Calculated properties

At the r2SCAN+D3 level, fcc YH₂ shows a mean atomic volume of 11.6 Å^3/atom. As measured, it has a volume of 12.02 Å³/atom (diffraction).
At the B3LYP level, Cs₂HgCl₄ [No. 62] shows a calculated Eg^dir of 4.57 eV.
According to r2SCAN+rVV10, perovskite KMgF₃ has a G_iso of 53.6 GPa, an isotropic Young's modulus of 132 GPa, an effective isotropic Poisson ratio of 0.230, an elastic stiffness coefficient c11 of 157 GPa, an elastic stiffness coefficient c12 of 43.4 GPa and an elastic stiffness coefficient c13 of 43.4 GPa. As measured, it has a shear modulus of 48.8 GPa, a Poisson's ratio of 0.233 (cubic perovskite, 293 K, Hill average of single-crystal elastic constants, ultrasonic pulse), a C11 of 138 GPa and a C12 of 44.1 GPa (298 K, ultrasonic pulse superposition).
According to rev-vdW-DF2, ErPt₃ [No. 221] has a mean atomic volume of 16.9 Å^3/atom. Measurements on it find a volume of 16.63 Å³/atom (diffraction).
According to PBE0, BaPd(IO₃)₄ [No. 1] has a formation energy of -0.62 eV per atom.
According to rVV10, Mo has a net magnetic moment μ of 0.00 μB/atom.
According to optB88-vdW, Aurivillius-phase SrBi₂Nb₂O₉ [No. 36] has a cell parameter a of 25.016 Å, a b of 5.584 Å and a c-axis length of 5.592 Å. Measurements on it find a = 25, b = 5.506, c = 5.506 Å (diffraction, on the paper's own axes).
According to r2SCAN0, D03 Fe₃Al has a spin moment at the Fe site of 3.32 Bohr magnetons. In experiments on it, the ordered moment is 2.2 μB (for Fe, Fe site with eight Fe neighbours).
At the MS2 level, CsB₃O₅ [No. 19] shows a formation energy of -2.47 eV per atom.
At the MS2 level, ZnBr₂ [No. 142] shows a formation energy of -0.87 eV per atom. Measurements on it find a formation enthalpy of -328 kJ/mol (298 K).
According to HSEsol, cochromite (CoCr₂O₄) has a mean atomic volume of 10.0 Å^3/atom. Experiment gives it a volume of 10.34 Å³/atom (diffraction).
According to GGA-PBEsol, CaTaO₂N [No. 26] has a cell parameter a of 7.761 Å, a b of 5.532 Å and a c-axis length of 5.648 Å.
At the PBE+D3 level, NaNO₂ [No. 44] (remark: without LO-TO splitting) shows a highest optical phonon frequency at Γ of 1321 cm⁻¹. When it is measured, the highest zone-centre phonon is 1320 cm⁻¹ (ferroelectric, 298 K, nu1 internal mode, A1; only TO frequencies listed).
According to r2SCAN+D4, Cs₂ZnGe₃Se₈ [No. 19] has a formation energy of -0.76 eV per atom.
At the revPBE level, Cr₇C₃ [No. 62] shows a formation energy of -0.08 eV per atom. Measurements on it find a formation enthalpy of -149.2 kJ/mol (298 K, adiabatic oxygen combustion calorimetry).
According to r2SCAN0, FeSiO3 [Pbca] has a cell parameter a of 5.228 Å, a b of 18.357 Å and a c-axis length of 9.032 Å. Measurements on it find a = 5.236 Å (293 K, powder X-ray diffraction, on the paper's own axes).